DFT results

Task: estimate the GLLB-SC result for chalcopyrite ZnGeP2 (I-42d).
Answer: theoretical band gap 1.92 eV
Experiment gives it a band gap of 2.2 eV (chalcopyrite, 298 K).

Q: What does GW (G0W0@PBE) give for m-Li2ZrO3?
A: The theoretical band gap is 5.77 eV.
Experiment gives Li2ZrO3 (C2/c) a smallest direct gap of 5.5 eV (powder, UV-vis diffuse reflectance).

Task: estimate the PBEsol result for a (110)-oriented film of AlAs (ca. 14 Å thick, outermost arsenic exchanged for nitrogen).
Answer: theoretical band gap 0.00 eV

Q: What does PBEsol give for the (0001) surface plane of hcp Zn (thickness t = 7.0 Å)?
A: The theoretical band gap is 0.00 eV.
When bulk Zn (P63/mmc) is measured, the band gap is 0 eV (a metal, no gap).